DFT results

Within PET-MAD-S 1.6+D3(BJ) (machine-learned potential), a neutral missing Se atom (site 3 of 3) in SnGeSSe3 (#156) (24-atom supercell, elemental reference states) is found to have an E_form of 0.92 eV.
Within MACE-MPA-0+D3(BJ) (machine-learned potential), ordered Ge0.5Si0.5O2 (#65) is found to have a ΔHf of -2.38 eV per atom.
Within r2SCAN, the (010) surface of Ta2AsP (Imm2) (3.4 Å film) (remark: doubtful: the gap is so narrow that the bands may be crossed or inverted) is found to have a calculated lowest direct band-gap energy E_dir of 0.133 eV.
Within PW91, the wurtzite GaP (10-10) surface (13.3-Å-thick slab) is found to have an electron affinity χ of 3.91 eV. Measurements on GaP (F-43m) find an electron affinity of 3.8 eV.